{"compound": "BiSi₃", "space_group": "Im3̄m", "system": "under biaxial strain of -1% in the (001) plane", "method": "r2SCAN", "density of states within about 0.2 eV of the Fermi level [states/eV per atom]": 0.518, "energy relative to the unstrained cell [meV/atom]": 2.395, "mean in-plane stress, positive in tension [GPa]": -2.071}
{"compound": "AgIn", "space_group": "P6̄m2", "method": "r²SCAN+rVV10", "density of states within about 0.2 eV of the Fermi level [states/eV per atom]": 0.262, "mean Fermi velocity [10⁵ m/s]": 11.83}
{"compound": "stannite CuZn₂GaSe₄", "space_group": "I4̄2m", "method": "LDA", "energy of formation [eV per atom]": -0.58}
{"compound": "strontium digallide", "space_group": "P6/mmm", "system": "uniaxial [11̄00] strain of -4.5%, laterally clamped", "method": "optB88-vdW", "remark": "doubtful", "energy relative to the unstrained cell [meV/atom]": 20.40}
{"compound": "NaNbS₃", "space_group": "R3c", "method": "revPBE", "remark": "doubtful: it includes the strain energy of another functional's geometry", "energy of formation [eV per atom]": -0.92}
{"compound": "ordered AlP₀.₈As₀.₂", "space_group": "Cm", "method": "r2SCAN", "volume [Å³ per atom]": 20.9}
{"compound": "Tl2SnPbI6", "space_group": "P4/m", "method": "PET-OMAD-S (machine-learned potential)", "elastic constant C11 [GPa]": 22.63, "elastic constant C12 [GPa]": 24.41, "elastic constant C13 [GPa]": 7.42, "elastic constant C33 [GPa]": 55.53, "elastic constant C44 [GPa]": 4.97}
{"compound": "BiTiO3", "space_group": "R3m", "method": "PBEsol", "volume [Å³ per atom]": 12.3}
{"compound": "NaCl-type stannous sulfide", "method": "LDA", "bulk modulus [GPa]": 64, "observed": "SnS (Pnma): bulk modulus = 36.6 GPa (synchrotron powder XRD under pressure)"}
{"compound": "tantalum monophosphide", "space_group": "P6̄m2", "method": "optB88-vdW", "energy of formation [eV per atom]": -0.92}
{"compound": "GaAlAsSb", "space_group": "P3m1", "system": "+2% biaxial strain in the (0001) plane, other dimensions held", "method": "HSE06", "calculated smallest direct gap [eV]": 0.896}
{"compound": "ZrPt₂Se₆", "space_group": "P3̄m1", "system": "uniaxial [11̄00] strain of +2%, laterally clamped", "method": "LDA", "density of states within about 0.2 eV of the Fermi level [states/eV per atom]": 0.160}
{"compound": "Hf2TiMoSi4", "space_group": "Pmmm", "system": "at 16 GPa", "method": "r2SCAN", "density of states within about 0.2 eV of the Fermi level [states/eV per atom]": 0.504}
{"compound": "fcc palladium", "method": "PBE", "elastic constant C44 [GPa]": 63.28, "Poisson's ratio (Hill average)": 0.383, "longitudinal speed of sound in a polycrystal [km/s]": 4.427, "transverse speed of sound in a polycrystal [km/s]": 1.927, "elastic Debye temperature [K]": 260.9, "observed": "C44 = 71.6 GPa (fcc), Poisson's ratio = 0.39 (fcc), longitudinal speed of sound = 4.64 km/s (cubic, 0 K), transverse speed of sound = 1900 m/s (fcc), Debye temperature = 274 K (compiled low-temperature limit)"}
{"compound": "HfSnSSe₃", "space_group": "P3m1", "method": "PBE+D3(BJ)", "remark": "without LO-TO splitting", "top optical phonon [cm⁻¹]": 292}
{"compound": "vacancy-ordered double perovskite cesium chlorostannate", "space_group": "Fm3̄m", "method": "WC", "volume [Å³ per atom]": 31.2, "observed": "volume = 30.78 Å³/atom (diffraction)"}
{"compound": "aluminum(III) oxide", "space_group": "R3̄", "method": "HSE06", "calculated smallest direct gap [eV]": 7.789, "observed": "Al2O3 (R-3c): band gap = 8.8 eV"}
{"compound": "layered perovskite Sr2RuO4", "space_group": "I4/mmm", "method": "PBEsol", "energy of formation [eV per atom]": -2.23}
{"compound": "gallium monoarsenide", "space_group": "P6₃/mmc", "method": "PW91", "volume [Å³ per atom]": 19.9, "observed": "GaAs (F-43m): volume = 22.59 Å³/atom (diffraction)"}
{"compound": "Cd₄Hg₂SeS₅", "space_group": "P3m1", "system": "under biaxial strain of +3% in the (112̄0) plane", "method": "PBEsol", "lattice constant a [Å]": 4.225, "lattice constant c [Å]": 20.98, "density [g/cm³]": 5.755, "mean distance to the nearest neighbour [Å]": 2.562, "shortest distance from Hg to its first shell of neighbours [Å]": 2.569, "longest distance from Hg to its first shell of neighbours [Å]": 2.579}
{"compound": "Ti₂AgCu", "space_group": "P4mm", "method": "PBEsol", "lattice constant a [Å]": 3.153, "lattice constant c [Å]": 6.079, "density [g/cm³]": 7.342, "mean distance to the nearest neighbour [Å]": 2.661}
{"compound": "In₂CO", "space_group": "P6̄m2", "method": "PBEsol", "density [g/cm³]": 6.973, "mean distance to the nearest neighbour [Å]": 2.234, "lattice constant a [Å]": 3.870, "lattice constant c [Å]": 4.730, "mean distance from the In site to its 5 nearest neighbours [Å]": 2.287}
{"compound": "Ga₂Al₂AsN₃", "space_group": "Fmm2", "method": "PBEsol", "volume [Å³ per atom]": 13.3}
{"compound": "tetragonal strontium titanium trioxide", "system": "+1% uniaxial strain parallel to [001]", "method": "r2SCAN", "volume [Å³ per atom]": 12.0, "observed": "unstrained SrTiO3 (I4/mcm): volume = 11.84 Å³/atom (diffraction)"}
{"compound": "RbLuSeTe", "space_group": "Pmm2", "system": "fixed CsLuSeTe cell", "method": "PBE+D3", "calculated band gap [eV]": 1.44}
{"compound": "ordered Hf₀.₅Ti₀.₅VO₄", "space_group": "C222", "system": "under biaxial strain of -1% in the (010) plane", "method": "PBEsol", "calculated band gap [eV]": 0.00}
{"compound": "In₄BAlAs₅P", "space_group": "Cm", "method": "PBE", "calculated band gap [eV]": 0.00}
{"compound": "Sc₃InGa₂N₆", "space_group": "P3m1", "system": "(0001) biaxial strain, ε∥ = -3.6%, ε⊥ = 0", "method": "r2SCAN", "calculated smallest direct gap [eV]": 1.758}
{"compound": "hexagonal cadmium(II) telluride", "space_group": "P6₃mc", "method": "HSE06", "calculated smallest direct gap [eV]": 1.635, "observed": "CdTe (P63mc): band gap = 1.47 eV (film, UV-Vis absorption)"}
{"compound": "ordered W₀.₇₅Mo₀.₂₅O₃", "space_group": "Pmm2", "system": "uniaxial [010] strain of +3%, laterally clamped", "method": "HSE06", "calculated band gap [eV]": 1.38}
{"compound": "ordered Ge₀.₇₅Si₀.₂₅O₂", "space_group": "C2/m", "system": "-2.4% uniaxial strain parallel to [001]", "method": "rev-vdW-DF2", "volume [Å³ per atom]": 9.1}
{"compound": "BaGaGeH", "space_group": "P3m1", "system": "under biaxial strain of +1.5% in the (112̄0) plane", "method": "PBE", "remark": "without LO-TO splitting", "top optical phonon [cm⁻¹]": 1086}